- K2TiTeO6 (space group Fm-3m), on the lattice of K2HfTeO6: r2SCAN+D3(BJ) static dielectric constant 225.4
- rocksalt stannous telluride, biaxially strained by -1% in the (111) plane: PET-OMat-S (machine-learned potential) volume 32.6 Å³/atom; vs experiment: unstrained SnTe (Fm-3m): volume = 31.45 Å³/atom (diffraction)
- AlCuNiTi (space group No. 186): DFT (r2SCAN) formation energy -0.44 eV/atom
- ZrCu3 (space group P63/mmc): PET-MAD-S 1.6 (machine-learned potential) volume 14.4 Å³/atom
- I6Na2Te (space group No. 162): optB88-vdW (remark: doubtful) mean electron effective mass 0.59 m_e
- Ba2SnS3 (space group P-3m1): DFT (LDA) (remark: without LO-TO splitting) highest zone-center phonon frequency 242 cm-1
- antiperovskite Mg3NSb, pressurized to 4 GPa: DFT (PBEsol) volume 15.6 Å³/atom
- Mg2SiO4 (space group Fd-3m): AM05 volume 9.4 Å³/atom; vs experiment: volume = 9.36 Å³/atom (diffraction)